Formula; Symmetry; lab value; Method; Remark; Result
Gd1 Lu1 O3; No. 32; -; r²SCAN; without scattering by spins; "lattice contribution to the thermal conductivity along a at 300 K (Boltzmann transport, r2SCAN functional) 10.08 W m⁻¹ K⁻¹; r2SCAN lattice thermal conductivity κ_L in the b direction at 300 K from the phonon Boltzmann equation 10.05 W m⁻¹ K⁻¹; lattice thermal conductivity along the c axis at 300 K (BTE, r2SCAN) 10.06 W m⁻¹ K⁻¹; average LTC at 300 K excluding isotope scattering, from r2SCAN Boltzmann transport calculations 10.14 W m⁻¹ K⁻¹; phonon thermal conductivity κ_ph in the direction where it is highest, from the Boltzmann equation with r2SCAN at 300 K 10.08 W m⁻¹ K⁻¹"
Be7 Cd2 Te10 Zn1; No. 1; -; r²SCAN+rVV10; -; "lattice contribution to the thermal conductivity along a at 300 K (Boltzmann transport, r2SCAN functional) 8.62 W m⁻¹ K⁻¹; r2SCAN lattice thermal conductivity κ_L in the b direction at 300 K from the phonon Boltzmann equation 8.43 W m⁻¹ K⁻¹; lattice thermal conductivity along the c axis at 300 K (BTE, r2SCAN) 8.67 W m⁻¹ K⁻¹; cutoff MFP giving half of the total lattice thermal conductivity at 300 K by the BTE with the r2SCAN meta-GGA 229.0 nm; average LTC at 300 K excluding isotope scattering, from r2SCAN Boltzmann transport calculations 8.89 W m⁻¹ K⁻¹; τ_4ph⁻¹/τ_tot⁻¹ for heat-carrying modes (r2SCAN-BTE, T = 300 K) 6.5 %"
lithium beryllium silicate; No. 20; -; r²SCAN; -; "lattice contribution to the thermal conductivity along a at 300 K (Boltzmann transport, r2SCAN functional) 13.49 W m⁻¹ K⁻¹; r2SCAN lattice thermal conductivity κ_L in the b direction at 300 K from the phonon Boltzmann equation 12.60 W m⁻¹ K⁻¹; lattice thermal conductivity along the c axis at 300 K (BTE, r2SCAN) 17.11 W m⁻¹ K⁻¹; cutoff MFP giving half of the total lattice thermal conductivity at 300 K by the BTE with the r2SCAN meta-GGA 74.1 nm; average LTC at 300 K excluding isotope scattering, from r2SCAN Boltzmann transport calculations 14.52 W m⁻¹ K⁻¹; τ_4ph⁻¹/τ_tot⁻¹ for heat-carrying modes (r2SCAN-BTE, T = 300 K) 4.7 %"
2H-indium monoarsenide; -; InAs (P63mc): thermal conductivity 14 W/(m K) (nanostructure, 70 nm, along c, 295 K, 3-omega on suspended single nanowires); r²SCAN+rVV10; -; "lattice contribution to the thermal conductivity along a at 300 K (Boltzmann transport, r2SCAN functional) 24.11 W m⁻¹ K⁻¹; r2SCAN lattice thermal conductivity κ_L in the b direction at 300 K from the phonon Boltzmann equation 24.11 W m⁻¹ K⁻¹; lattice thermal conductivity along the c axis at 300 K (BTE, r2SCAN) 24.95 W m⁻¹ K⁻¹; cutoff MFP giving half of the total lattice thermal conductivity at 300 K by the BTE with the r2SCAN meta-GGA 386.4 nm; average LTC at 300 K excluding isotope scattering, from r2SCAN Boltzmann transport calculations 24.43 W m⁻¹ K⁻¹; τ_4ph⁻¹/τ_tot⁻¹ for heat-carrying modes (r2SCAN-BTE, T = 300 K) 28.0 %"